Computed values

Within SevenNet-l3i5 (machine-learned potential), Ta$_2$V$_2$TiC$_5$ [I4/mmm, #139] is found to have a single-crystal elastic constant C44 of 117.7 GPa, a Poisson's ratio ν$_H$ in the Hill approximation of 0.273, a longitudinal sound speed in the polycrystalline material of 7.579 km/s, a shear sound speed (polycrystalline) of 4.233 km/s and a θ$_D$ from the mean sound velocity of 644.9 K.
Within r²SCAN+rVV10, AgIn [P$\bar{6}$m2, #187] ((0001) in-plane biaxial strain of +4.5%) is found to have a DOS within ~0.2 eV of E$_F$ of 0.304 states/eV per atom, an average Fermi velocity of 11.70 10⁵ m/s and an avg. in-plane stress (+ = tension) of 3.050 GPa.
stannite Ag$_2$ZnSnTe$_4$ (under uniaxial strain of -1.5% in the [001] direction) was studied in PBEsol, where its avg. transverse strain ε$_T$ equals 0.645 %.
Within PBEsol, RuIrCo$_2$ [P4/mmm, #123] (same cell size and shape as TaIrCo$_2$) is found to have a DOS within ~0.2 eV of E$_F$ of 1.327 states/eV per atom, an average Fermi velocity of 3.776 10⁵ m/s, a spin polarization around the Fermi energy of -6.06 %, a maximum local spin moment of 0.903 μB, an unscreened plasma energy averaged over polarisation directions of 7.102 eV and a bare in-plane plasma frequency ω$_p$,ab of 7.194 eV.
Within r2SCAN, Cu$_6$GaPb [Pmm2, #25] is found to have a DOS within ~0.2 eV of E$_F$ of 0.282 states/eV per atom.
Within PET-OMat-S (machine-learned potential), CoRu [P4/mmm, #123] is found to have a lowest zone-center optical phonon frequency (negative if imaginary) of 164.8 cm^-1.
Within PBE+D3(BJ), Zn$_2$SeS [P$\bar{4}$m2, #115] (under biaxial strain of +2% in the (001) plane, other dimensions fixed) is found to have a strain energy per atom of 6.681 meV per atom and an avg. in-plane stress (+ = tension) of 2.806 GPa.
Within PBE, cubic barium titanate ((001) in-plane biaxial strain of +1%) is found to have a conduction-band effective mass of 0.62 m0. Measurements on BaTiO3 (P4mm) find an electron mass of 6.5 m_e (n-type).
Within MACE-MPA-0 (machine-learned potential), TaAlN$_2$ [P$\bar{3}$m1, #164] (remark: without LO-TO splitting) is found to have a highest-frequency Γ mode without LO–TO splitting of 652 cm^-1.
orthorhombic strontium hydride was studied in vdW-DF-C09, where its bulk elastic modulus equals 39 GPa. As measured, SrH2 (P63/mmc) has a bulk modulus of 42.4 GPa (extrapolated to zero pressure from above about 7 GPa, at room temperature, by x-ray diffraction under compression, on a powder).
La$_2$YAl$_3$O$_9$ [Cmmm, #65] was studied in PBEsol, where its maximum first-shell bond length around yttrium equals 2.646 angstrom.
KNbO3 [Pm-3m] (+2% biaxial strain in the (001) plane) was studied in PBEsol, where its theoretical direct band gap equals 2.084 eV.
Within HSE06@PBE, Ge$_2$CO$_6$ [C222, #21] is found to have a theoretical direct band gap of 5.356 eV.
Na$_2$HCl [R$\bar{3}$m, #166] ((10$\bar{1}$0) in-plane biaxial strain of -0.5%) was studied in PBEsol, where its volume per atom equals 18.0 Å3/atom.
Ba$_2$ScMn$_3$O$_8$ [P4/mmm, #123] was studied in PBE+U, where its lattice parameter a equals 3.913 angstrom and its c-axis lattice parameter equals 11.73 angstrom.
Within SevenNet-l3i5 (machine-learned potential), LiBTe$_2$ [P3m1, #156] (remark: without LO-TO splitting) is found to have a highest-frequency Γ mode without LO–TO splitting of 537 cm^-1.
Ti2TaVGe2Si6 [C2] (-2% uniaxial strain along [010]) was studied in PBEsol, where its volume per atom equals 13.8 Å3/atom.
Within r²SCAN+D3(BJ), GaN$_5$O$_{14}$ [I$\bar{4}$, #82] ((001) in-plane biaxial strain of +1.5%) is found to have a theoretical energy gap of 1.98 eV.
Sn2S3Se [Imm2] (-1.2% uniaxial strain along [100]) was studied in HSE06@PBE, where its theoretical direct band gap equals 1.344 eV.
Within PBEsol, a two-dimensional crystal of MgNiCl$_4$ is found to have an average nearest-neighbor distance ⟨d$_{NN}$⟩ of 2.395 angstrom, a thickness d from the bottommost to the topmost atom of 2.728 angstrom, a lattice parameter a of 3.505 angstrom, a length of lattice vector b of 6.059 angstrom and an average distance from the Mg site to its 6 nearest neighbors of 2.473 angstrom.
Within Stillinger-Weber (force field), wurtzite CdS [P63mc] (-2.4% uniaxial strain along [0001]) is found to have a volume per atom of 24.5 Å3/atom. Measurements on unstrained CdS (P63mc) find a volume of 25.12 Å³/atom (diffraction).
Ag$_2$CuAl$_9$ [P4/mmm, #123] ((001) in-plane biaxial strain of +2.4%) was studied in r2SCAN, where its DOS within ~0.4 eV of E$_F$ equals 0.341 states/eV per atom, its strain energy per atom equals 9.273 meV per atom and its avg. in-plane stress (+ = tension) equals 3.994 GPa.
LaYH$_6$O$_6$ [P$\bar{6}$, #174] ((0001) in-plane biaxial strain of +1.2%) was studied in HSE06@PBE, where its theoretical energy gap equals 5.48 eV.
Nb$_2$CN [P4/mmm, #123] was studied in PBE, where its DOS within ~0.2 eV of E$_F$ equals 0.416 states/eV per atom and its average Fermi velocity equals 8.316 10⁵ m/s.